First-principles data

LDA predicts that wurtzite InAs in P63mc (+1.6% biaxial strain in the (10-10) plane) has a volume of 28.0 Å3/atom. Experiment gives unstrained InAs (F-43m) a volume of 27.79 Å³/atom (diffraction).
PBEsol predicts that AgCr6Se8 in No. 148 has a volume of 17.3 Å3/atom.